DFT results

## VCr₃Ru₄ [Im3̄m, No. 229]
DFT (PBEsol) results
mean atomic volume: 13 Å³ per atom

## Ta8Ru [I4/mmm]
DFT (PBEsol) results
mean atomic volume: 17 Å³ per atom

## ordered Cu₂ZnSn₀.₅Ge₀.₅Se₄ [Amm2, No. 38]
MACE-MPA-0 (machine-learned potential) results
mean atomic volume: 23 Å³ per atom

## W2Rh3Zn [P4/mmm]
DFT (PBEsol) results
mean atomic volume: 14 Å³ per atom

## Cs₂PtNiH₆ [P3̄m1, No. 164]
DFT (r2SCAN) results
mean atomic volume: 17 Å³ per atom

## K₂NiO₂ [I4/mmm, No. 139]
DFT (PBEsol) results
mean atomic volume: 19 Å³ per atom
lab value: volume = 20.06 Å³/atom (diffraction)

## NiFe [I4₁/amd, No. 141]
DFT (PBEsol) results
mean atomic volume: 11 Å³ per atom
lab value: NiFe (P4/mmm): volume = 11.49 Å³/atom (diffraction)

## Nb₂RuAl₃ [P6₃/mmc, No. 194]
DFT (r2SCAN) results
mean atomic volume: 15 Å³ per atom

## RuRh₃ [I4/mmm, No. 139]
DFT (r2SCAN) results
mean atomic volume: 14 Å³ per atom

## Au₆In₂Sn [C2/m, No. 12]
DFT (r2SCAN) results
mean atomic volume: 20 Å³ per atom

## Cu₂CdSiTe₄ [Fmm2, No. 42]
DFT (PBEsol) results
mean atomic volume: 27 Å³ per atom

## ScNbC₂ [P6₃/mmc, No. 194]
PET-MAD-S 1.6 (machine-learned potential) results
mean atomic volume: 12 Å³ per atom

## ordered ZnSnAs₀.₅Sb₁.₅ [C2, No. 5]
PET-OMat-S (machine-learned potential) results
mean atomic volume: 31 Å³ per atom

## MgFe4Sn6 [I-42m]
SevenNet-0 (machine-learned potential) results
mean atomic volume: 19 Å³ per atom

## MgSc₂Mn [P4/mmm, No. 123]
MACE-MPA-0 (machine-learned potential) results
mean atomic volume: 20 Å³ per atom

## BaNaSeF [P4/nmm, No. 129]
DFT (PBEsol) results
mean atomic volume: 24 Å³ per atom

## Ti₂Nb₃N₅ [C2/m, No. 12]
DFT (r2SCAN) results
mean atomic volume: 10 Å³ per atom

## RuRh₄ [C2/m, No. 12]
DFT (LDA) results
mean atomic volume: 13 Å³ per atom

## IrPd₂Ge₄ [P1̄, No. 2]
DFT (r2SCAN) results
mean atomic volume: 17 Å³ per atom

## CsZnInP₂ [C2/m, No. 12]
DFT (r2SCAN) results
mean atomic volume: 28 Å³ per atom

## Fe3Pt2Ni5 [P2/m]
MACE-MPA-0 (machine-learned potential) results
mean atomic volume: 12 Å³ per atom

## LiAlSiGeO6 [P2]
rigid-ion Morse (force field) results
mean atomic volume: 14 Å³ per atom

## Ti₂Mo [I4/mmm, No. 139]
DFT (PBEsol) results
mean atomic volume: 16 Å³ per atom

## Sc₃AgIn₂ [P3̄m1, No. 164]
r2SCAN+rVV10 results
mean atomic volume: 21 Å³ per atom

## Fr2MgF4 [I4/mmm]
PET-MAD-S 1.6 (machine-learned potential) results
mean atomic volume: 21 Å³ per atom

## Ta₄Au [Fmmm, No. 69]
DFT (r2SCAN) results
mean atomic volume: 18 Å³ per atom

## Zr₃C [R3̄m, No. 166]
r2SCAN+D3(BJ)-ATM results
mean atomic volume: 19 Å³ per atom

## L12-ordered CoPt₃
PET-OMat-S (machine-learned potential) results
mean atomic volume: 15 Å³ per atom
lab value: volume = 14.06 Å³/atom (diffraction)

## rock-salt HfC [Fm-3m]
DFT (PBEsol) results
mean atomic volume: 12 Å³ per atom

## NbReS4 [P-1]
rVV10 results
mean atomic volume: 20 Å³ per atom

## La3YZn3Ga [R3m]
DFT (PBEsol) results
mean atomic volume: 24 Å³ per atom

## Lu₂Au₂In [P4/mbm, No. 127]
DFT (r2SCAN) results
mean atomic volume: 22 Å³ per atom